{"formula": "GaGeTe3", "sg": "Cmc21", "xc": "r2SCAN+rVV10", "E_exfol [meV Å⁻²]": 18.5, "exfoliation energy [meV per atom]": 52, "N(EF) of the monolayer [per eV per atom]": 0.49, "monolayer WF [eV]": 5.16, "overall nucleus-to-nucleus thickness of the 2D sheet [Å]": 8.03}
{"formula": "AlLiCs2P2", "sg": "#72", "xc": "r2SCAN+rVV10", "minimum aluminum–phosphorus bond distance d_min [Å]": 2.42, "minimum lithium–phosphorus bond distance d_min [Å]": 2.67, "minimum cesium–phosphorus bond distance d_min [Å]": 3.49}
{"formula": "Zn3Zr3C(111) surface", "sg": "#227", "case": "outermost layer Zn3C, subsurface Zn and, on the other side, outermost layer Zn, subsurface 3 Zr", "xc": "DFT-r2SCAN", "average surface energy [J/m^2]": 2.00, "mean direction-averaged surface stress (tensile positive) [N/m]": 0.3}
{"formula": "InGaO3", "sg": "R-3", "case": "O vacancy", "xc": "DFT-HSE06", "remark": "further charges may be stable", "charge-state transition level (+2/+1) referenced to the VBM [eV]": 2.80, "charge-state transition level (+2/+1) under the CBM [eV]": 0.62, "charge-state transition level (+1/0) referenced to the VBM [eV]": 2.82, "charge-state transition level (+1/0) under the CBM [eV]": 0.60}
{"formula": "TiSrO3(100) surface", "sg": "#99", "case": "outermost layer TiO2, subsurface SrO, from the bulk band edges", "xc": "DFT-HSE06", "ionization energy [eV]": 7.05, "experimental value": "TiSrO3 (cubic perovskite, Pm-3m): ionisation energy 7.5 eV ((001) face, photoelectron spectroscopy)"}
{"formula": "bixbyite In2O3", "sg": "#206", "case": "W_In-Hf_In pair", "xc": "DFT-HSE06", "Eb for Hf_In^{•} + W_In^{•••} + e⁻ → (Hf_In–W_In)^{•••} (energy released on pairing) [eV]": -0.51}
{"formula": "Cr2CoSe4(110) surface", "sg": "#12", "case": "outermost layer Se, subsurface Cr, from the bulk band edges", "xc": "DFT-HSE06", "E_vac − E_CBM [eV]": 4.48}
{"formula": "Mg5CdS6", "sg": "C2/m", "case": "Cd on S's site, site 4i at 0.24 0 0.76, in the growth that favours it most", "xc": "r2SCAN with HSE06 band edges", "remark": "further charges may be stable", "formation energy with the Fermi level at midgap [eV]": 2.59}
{"formula": "BiSiTe3", "sg": "#162", "case": "O_Te center, growth conditions most conducive to defect formation", "xc": "r2SCAN+rVV10 with HSE06 band edges", "remark": "further charges may be stable", "formation energy with the Fermi level at midgap [eV]": 2.33}
{"formula": "Ga3Ba3N5(001) surface", "sg": "#15", "case": "outermost layer half a layer of Ba, subsurface N, from the bulk band edges", "xc": "DFT-HSE06", "ionization energy [eV]": 2.50}
{"formula": "SrAgSF", "sg": "P4/nmm", "case": "O on F's site, in the growth that favours it most", "xc": "r2SCAN with HSE06 band edges", "remark": "further charges may be stable; The perfect crystal gains by a distortion that a defect or a carrier set off in another calculation, so it is probably unstable at 0 K, and these numbers are for the undistorted form", "formation energy at the VBM for charge state 0 [eV]": 1.93, "formation energy at the VBM for charge state -1 [eV]": 2.22}
{"formula": "monoclinic Cu2GeS3", "case": "V_Cu center, 4a site at x = 0, y = 0.08, z = 0, growth conditions giving the lowest defect formation energy", "xc": "r2SCAN with HSE06 band edges", "formation energy at the VBM for charge state 0 [eV]": 0.81, "formation energy at the VBM for charge state -1 [eV]": 0.87}
{"formula": "RuTiSi(110) surface", "sg": "#46", "case": "outermost layer Ru, subsurface Si", "xc": "DFT-r2SCAN", "vacuum work function [eV]": 4.45}
{"formula": "CaSi(PO4)2", "sg": "C2/m", "case": "(11-2) surface, ending in O over O", "xc": "DFT-r2SCAN", "energy of occupied surface states above the valence band maximum [eV]": 0.34, "lowest empty surface level below the bottom of the conduction band [eV]": 0.44, "average surface stress (fxx + fyy)/2 (positive in tension) [N/m]": 1.9}
{"formula": "Au2Ba3", "sg": "#166", "xc": "r2SCAN+rVV10", "strain ε of the layer when freed from the bulk [%]": 0.7, "bulk layer spacing d [Å]": 11.40, "closest interlayer contact distance [Å]": 4.79}
{"formula": "1T-TiS2", "sg": "P-3m1", "case": "Al on Ti's site, in the growth that favours it most", "xc": "r2SCAN+rVV10 with HSE06 band edges", "remark": "further charges may be stable", "formation energy with the Fermi level at midgap [eV]": 0.58}